Simulation summary

We ran r2SCAN+rVV10 on WMoTeSe3 (P-6m2) and found that its cell volume per atom is 21.8 Å³ per atom.

When C₅H₄N₂O₅Pb (#14) is calculated with r2SCAN+rVV10, the cell volume per atom is 10.6 Å³ per atom. In the lab, C5H4N2O5Pb (P21/c) shows a volume of 11.08 Å³/atom (295 K, diffraction).

When LaAg2BiS4 (P2/m) is calculated with DFT (r2SCAN), the cell volume per atom is 22.9 Å³ per atom.

When the lithium copper mercury fluoride Li₂CuHgF₆ (#14) is calculated with DFT (r2SCAN), the cell volume per atom is 11.5 Å³ per atom.